Calculated properties

cubic RbTaF6 (Fm-3m) was studied in DFT-r2SCAN, where its theoretical lowest direct band-gap energy E_dir equals 7.282 eV.

rhombohedral AlBN2 (R3m) (+0.8% strain applied along the [0001] axis) was studied in HSE06+BSE, where its index of refraction n at a wavelength of 589 nm accounting for electron-hole attraction equals 2.276.

HfRhPdCu (Pmmm) was studied in DFT-HSE06 (remark: doubtful: it includes the strain energy of another functional's geometry), where its formation energy per atom equals -0.83 eV atom⁻¹.

Within optB86b-vdW, triclinic BeZnPb2Sb2As2 (P1) is found to have a mean density of states in a window of roughly ±0.4 eV centred on EF of 0.178 states/eV per atom.

tetragonal In4SnSb (P4/mmm) was studied in r2SCAN+SOC, where its formation energy per atom equals 0.08 eV atom⁻¹.

tetragonal Ag8In (I4/mmm) was studied in mBEEF, where its formation energy per atom equals -0.03 eV atom⁻¹.

orthorhombic TiMoPtAl5 (Pmm2) was studied in PET-OMat-S (machine-learned potential), where its shear modulus (VRH average) equals 80.35 GPa, its Hill-averaged Young's modulus equals 200.7 GPa, its Voigt-Reuss-Hill Poisson ratio ν_VRH equals 0.249, its polycrystalline P-wave velocity equals 6.131 km s⁻¹, its aggregate shear-wave velocity VS equals 3.545 km s⁻¹ and its θD from the mean sound velocity equals 471.1 K.

Within PET-MAD-S 1.6 (machine-learned potential), CdZn3S2Te2 (Pm) is found to have a B0 of 54 GPa.

Within DFT-r2SCAN, orthorhombic Li5NBr2 (Immm) (at p = 4 GPa) is found to have a maximum first-shell N–neighbour separation r_max of 1.901 Å and a relative change in volume ΔV/V0 of -10.85 %.

Within DFT-r2SCAN, tetragonal WSiO4 (I41md) is found to have a formation energy per atom of -2.27 eV atom⁻¹.

tetragonal BeH2 (I-42d) (-1.2% strain applied along the [100] axis) was studied in DFT-PBEsol, where its elastic strain energy equals 0.315 meV/atom and its stress along the uniaxial loading direction (positive for tension) equals -0.739 GPa.

monoclinic Cd2Zn3Se3TeS (Cm) was studied in DFT-PBEsol, where its formation energy per atom equals -0.58 eV atom⁻¹.

Within DFT-r2SCAN, cubic Rh2CuSi (Fm-3m) is found to have a mean density of states in a window of roughly ±0.2 eV centred on EF of 0.364 states/eV per atom, a mean Fermi velocity ⟨vF⟩ of 5.551 10⁵ m/s, a polarization-averaged intraband plasma energy of 5.497 eV and a ρ × λ (directional average) of 11.66 10⁻¹⁶ Ω m².

Within DFT-r2SCAN, cubic IrCd2 (Fm-3m) is found to have a B0 of 104 GPa.

tetragonal MgLa2GaN (P4/mmm) was studied in SevenNet-l3i5 (machine-learned potential), where its B0 equals 68 GPa.

Within PET-OMAD-S (machine-learned potential), monoclinic In5Sb3As2 (C2) is found to have a B0 of 46 GPa.

Within PET-MAD-S 1.6 (machine-learned potential), hexagonal WC (P-6m2) (+3% equibiaxial strain in (11-20)) is found to have a volume of 11.0 A^3/atom. In experiments on unstrained WC (P-6m2), the volume is 10.32 Å³/atom (diffraction).

LiZnP (F-43m) was studied in DFT-PBEsol, where its volume equals 15.1 A^3/atom. In experiments on it, the volume is 16.08 Å³/atom (diffraction).

tetragonal NaGaVO4 (I-4) was studied in DFT-PBEsol, where its formation energy per atom equals -2.02 eV atom⁻¹.

Within DFT-r2SCAN, Mg2Pd2Al (Immm) (+1.5% uniaxial strain along [001]) is found to have a theoretical energy band gap of 0.00 eV.

Within DFT-r2SCAN, orthorhombic LuWN3 (Ama2) is found to have a lowest zone-centre optic mode frequency (negative when imaginary) of 70.90 cm^-1, a mean electronic dielectric constant ε∞ of 7.000 and a static refractive index n(0) averaged over directions of 2.646.

Within r2SCAN+rVV10, tetragonal BaCdW2O8 (I-4m2) is found to have a formation energy per atom of -2.34 eV atom⁻¹.

tetragonal LaZnAl3 (I-4m2) was studied in DFT-r2SCAN, where its formation energy per atom equals -0.43 eV atom⁻¹.

Within HISS, monoclinic Hg2Cu3 (C2/m) is found to have a mean density of states in a window of roughly ±0.2 eV centred on EF of 0.228 states/eV per atom.